According to GW (G₀W₀@r2SCAN), vacancy-ordered double perovskite cesium chloroplatinate has a theoretical band gap of 4.55 eV. Measurements on Cs2PtCl6 (Fm-3m) find an optical gap of 2.16 eV (powder).
At the DFT-HSE06 level, Ti5S2Se4Te4 (P3m1) shows a theoretical band gap of 0.00 eV.
At the DFT-PBEsol level, Al7CoMoRu2 (Cm) shows a theoretical band gap of 0.00 eV.
At the DFT (LDA) level, Au2GaS3 (Cc) shows a theoretical band gap of 0.00 eV.
According to GW (G₀W₀@LDA), CuAlF4 (P-43m) has a theoretical band gap of 4.12 eV.
At the DFT-PBEsol level, ordered Hf0.25Ti0.75S2 (C2/m) shows a theoretical band gap of 0.00 eV.
According to HISS, Co5In2Ni (R3m) ((10-10) biaxial strain, ε = -2%) has a theoretical band gap of 0.00 eV.
At the HSE06+D3(BJ) level, Cl7FeTe (P1) (at a pressure of 8 GPa) shows a theoretical band gap of 2.37 eV.
At the DFT-PBEsol level, ordered Ba0.5Sr0.5PbS2 (P2/m) shows a theoretical band gap of 1.59 eV.
At the MN15-L level, BiI6MgNa (P312) shows a theoretical band gap of 3.04 eV.
According to r2SCANh, CrH6La (R-3m) has a theoretical band gap of 2.40 eV.
At the HSEsol level, MoPt3Se6Te2 (Pmm2) shows a theoretical band gap of 0.00 eV.
At the HSE03 level, YTiNbIr2 (I-4m2) shows a theoretical band gap of 0.00 eV.
At the DFT-HSE06 level, vanadium monoboride (VB) (I4_1/amd) (at a pressure of 10 GPa) shows a theoretical band gap of 0.00 eV. Measurements on VB (Cmcm) at ambient pressure find a band gap of 0 eV (metallic, no gap).
At the HSE12s level, a 2D sheet of S3SeTiW shows a theoretical band gap of 0.00 eV.
At the DFT-HSE06 level, Bi2GeO5 (Cmc21) (-1.2% uniaxial strain along [010]) shows a theoretical band gap of 3.78 eV. As measured, Bi2GeO5 (orthorhombic, Cmc21) has an optical gap of 3.35 eV (powder, nanostructure, from absorption edge near 370 nm, nanosheet microflowers, UV-vis diffuse reflectance).